Crystal; Symmetry; System; Method; Remark; Result; experiment
ordered YGa0.75Al0.25; Pmm2; Al_Y× defect (next to 2 Al and 5 Ga), supercell of 32 atoms; OFR2; -; mean density of states in a window of roughly ±0.4 eV centred on EF 0.722 states/eV per atom; -
Mg5PbNb2Ir8; Cmmm; middle dopant pair; PBEsol; doubtful: the average over energy may be far from the value at the Fermi level itself, and can even change the other way; mean density of states in a window of roughly ±0.4 eV centred on EF 0.403 states/eV per atom; -
RuCu8Al3; P3m1; Au_Cu defect (site 1 of 8), 12.5% Au substitution; LDA; -; mean density of states in a window of roughly ±0.4 eV centred on EF 0.396 states/eV per atom; -
Sc7CBr12; R3; Bi_Sc defect (6-fold site), 7.14% Bi substitution; r2SCAN+SOC; doubtful: a missing or small moment may come from starting with too little spin, or none; mean density of states in a window of roughly ±0.4 eV centred on EF 0.389 states/eV per atom; -
Sr2Au4ZnAl3; P-4m2; Ag_Au defect (site 2 of 3), 25% Ag substitution; AM05; -; mean density of states in a window of roughly ±0.4 eV centred on EF 0.505 states/eV per atom; -
Hf2TaIr; P4/mmm; Pt_Ir defect, sublattice concentration 1/8; MS-B86bl; -; mean density of states in a window of roughly ±0.4 eV centred on EF 0.839 states/eV per atom; -
NbVMoAl; Ama2; -; BEEF-vdW; -; "mean density of states in a window of roughly ±0.4 eV centred on EF 1.168 states/eV per atom; formation energy referenced to the Ama2 phases of V2MoAl and Nb2MoAl 36.63 meV atom⁻¹"; -
TiIr2In; I4/mmm; Hf substituting for Ti, 12.5% Hf; MS-PBEl; -; mean density of states in a window of roughly ±0.4 eV centred on EF 0.282 states/eV per atom; -
ZrIBr2; Cmcm; S_Br defect, sublattice concentration 1/16; rVV10; -; mean density of states in a window of roughly ±0.4 eV centred on EF 0.457 states/eV per atom; -
TiMo4; R-3m; Sc_Ti defect, sublattice concentration 1/7; HSE12s; -; mean density of states in a window of roughly ±0.4 eV centred on EF 0.487 states/eV per atom; -
AgCu9; P4/m; V_Cu× defect (next to 12 Cu), supercell of 30 atoms; r2SCAN+D3(BJ)+SOC; -; mean density of states in a window of roughly ±0.4 eV centred on EF 0.282 states/eV per atom; -
TiMo2AlC2; P63/mmc; V substituting for Mo, 25% V; LDA; -; mean density of states in a window of roughly ±0.4 eV centred on EF 0.455 states/eV per atom; -
Ti7Cu3Al4; P4mm; -; N12-SX; -; mean density of states in a window of roughly ±0.4 eV centred on EF 0.595 states/eV per atom; -
PdAl5; I4/mcm; N_i× defect, supercell of 48 atoms; AM05; -; mean density of states in a window of roughly ±0.4 eV centred on EF 0.268 states/eV per atom; -
ScPtGa; Pnma; Zr_Sc defect, sublattice concentration 1/8; r2SCAN; -; mean density of states in a window of roughly ±0.4 eV centred on EF 0.508 states/eV per atom; -
La3Rh9P2; P-3m1; -; PBEsol; -; mean density of states in a window of roughly ±0.4 eV centred on EF 0.597 states/eV per atom; -
VZn2Ga; P4/mmm; O_i× defect, supercell of 32 atoms; PBEsol; -; "mean density of states in a window of roughly ±0.4 eV centred on EF 0.522 states/eV per atom; electron spin polarization in an energy window around EF 10.19 %; net spin magnetic moment per cell 1.57 μB; largest local spin magnetic moment μ_spin 0.528 μB"; -
Hf3Ta2Ga3; P-31m; neutral Ta-on-Ga antisite, 48-atom cell; HISS; -; mean density of states in a window of roughly ±0.4 eV centred on EF 0.356 states/eV per atom; -
Ti4Co7Ge6; Im-3m; Sn_Ge defect, sublattice concentration 1/12; HISS; -; mean density of states in a window of roughly ±0.4 eV centred on EF 0.589 states/eV per atom; -
Pd7Au; Fm-3m; Li substituting for Pd (next to 2 Au and 10 Pd), 1 in 28; MS1; -; mean density of states in a window of roughly ±0.4 eV centred on EF 1.360 states/eV per atom; -
W2TiMoTe8; P3m1; Nb_W defect (site 1 of 2), sublattice concentration 1/6; HSE06; -; mean density of states in a window of roughly ±0.4 eV centred on EF 0.207 states/eV per atom; -
Ag6Al5; Cm; V_Ag× defect (site 1 of 6), supercell of 33 atoms; PBEsol; -; mean density of states in a window of roughly ±0.4 eV centred on EF 0.324 states/eV per atom; -
Hf3TiBi2P2; P3m1; Sb_Bi defect (next to 6 Hf), sublattice concentration 1/8; LDA; -; mean density of states in a window of roughly ±0.4 eV centred on EF 0.367 states/eV per atom; -
FePt2Ni; P4/mmm; -; HSE06; -; "mean density of states in a window of roughly ±0.4 eV centred on EF 0.315 states/eV per atom; electron spin polarization in an energy window around EF -47.04 %; largest local spin magnetic moment μ_spin 3.743 μB"; -
HfFe4Ge2; P42/mnm; -; r2SCAN+rVV10; -; "mean density of states in a window of roughly ±0.4 eV centred on EF 0.661 states/eV per atom; electron spin polarization in an energy window around EF -35.48 %; largest local spin magnetic moment μ_spin 2.621 μB"; -
ordered Mg2.5Zn0.5In; C2/m; Sn_In defect, sublattice concentration 1/8; r2SCAN; -; mean density of states in a window of roughly ±0.4 eV centred on EF 0.356 states/eV per atom; -
L12 Pt3Ag; Pm-3m; Li_Pt defect, 16.7% Li substitution; LDA; -; mean density of states in a window of roughly ±0.4 eV centred on EF 0.700 states/eV per atom; -
CrRh2Se4; P-1; -; HSE06; -; "mean density of states in a window of roughly ±0.4 eV centred on EF 0.163 states/eV per atom; largest local spin magnetic moment μ_spin 3.527 μB"; -
Mg2Ni3As; P63/mmc; In_Mg defect, sublattice concentration 1/12; r2SCAN+SOC; -; mean density of states in a window of roughly ±0.4 eV centred on EF 0.490 states/eV per atom; -
hcp Ni; P63/mmc; -; r2SCAN; -; "mean density of states in a window of roughly ±0.4 eV centred on EF 1.394 states/eV per atom; electron spin polarization in an energy window around EF -78.94 %; largest local spin magnetic moment μ_spin 0.782 μB"; Ni (Fm-3m): ordered moment 0.62 μB (for Ni, neutron scattering)
γ′-Ni3Al; Pm-3m; Ge substituting for Al, 25% Ge; r2SCAN; -; "mean density of states in a window of roughly ±0.4 eV centred on EF 0.621 states/eV per atom; electron spin polarization in an energy window around EF -45.52 %; net spin magnetic moment per cell 3.032 μB; largest local spin magnetic moment μ_spin 0.283 μB"; -
SrPt2ZnIn; I-4m2; neutral In-on-Sr antisite, 25-atom cell; r2SCAN+SOC; -; mean density of states in a window of roughly ±0.4 eV centred on EF 0.406 states/eV per atom; -